At the optB88-vdW level, monoclinic Bi2CuS4 [C2/m] shows a N(E) within ~0.4 eV of EF of 0.466 states/eV per atom.
At the r²SCAN level, trigonal S3Y2 [P-3m1] shows a c33 of 81.68 GPa, a c44 of 42.32 GPa, a Poisson's ratio (Voigt–Reuss–Hill average) of 0.393, a vL (polycrystal) of 4.929 km s⁻¹, a transverse wave speed cT in a polycrystalline solid of 2.074 km s⁻¹ and a ΘD (elastic) of 243.7 K.
Experimentally, unstrained Pb3O4 (P42/mbc) has a volume of 18.20 Å³/atom (293 K, diffraction). According to PBEsol, Pb3O4 [P42/mbc] (+1% biaxial strain in the (100) plane) has a V/N of 18.6 Å³ per atom.
According to LAK, rhombohedral AgI5In4 [R-3m] has a theoretical VBM–CBM gap of 1.43 eV.
According to HSE06, tetragonal AuCuGe2La [I-4m2] has a theoretical VBM–CBM gap of 0.00 eV.
According to HSE06, CaBi2SnO6 [R3] has a theoretical VBM–CBM gap of 4.22 eV.
According to HSE06, rhombohedral Al3NiTi2 [R-3m] has a V/N of 14.7 Å³ per atom.
According to HSE06, CsRbAg2Br6 [I-4m2] has a N(E) within ~0.4 eV of EF of 0.182 states/eV per atom.
At the r²SCAN level, cubic AgLaNi4 [F-43m] (at the lattice parameters of LaPt4Ag) shows a ⟨dNN⟩ of 2.782 Å and an average distance from the Ni site to its 6 nearest neighbors of 2.700 Å.
At the r²SCAN level, trigonal C5Si2TiV2 [P3m1] shows a D_calc of 3.899 g cm⁻³, a ⟨dNN⟩ of 1.913 Å, an a-axis lattice constant of 3.151 Å, a lattice constant c of 13.18 Å and an average distance from the V site to its 4 nearest neighbors of 1.951 Å.
According to rVV10, triclinic C10HgMn2O10 [P-1] (under 1.5 GPa pressure) has a harmonic average of the effective mass of holes over crystal directions of 3.487 m_e.
At the MACE-MPA-0 (machine-learned potential) level, cubic AuNi [Pm-3m] shows a V/N of 14.5 Å³ per atom.
At the BLYP level, monoclinic N6Zn [C2] (+0.8% biaxial strain parallel to (010)) shows a theoretical VBM–CBM gap of 3.68 eV.
According to PBEsol, monoclinic C8Cr3Hf2Ta3 [P2/m] (remark: without LO-TO splitting) has a highest-frequency Γ mode without LO–TO splitting of 739 cm-1.
At the EAM (force field) level, tetragonal Mo8Ta [I4/mmm] (+1.5% biaxial strain parallel to (100)) shows a V/N of 16.1 Å³ per atom.
At the HSE12 level, rhombohedral CuMn2NbO6 [R3] shows a K0 of 129 GPa.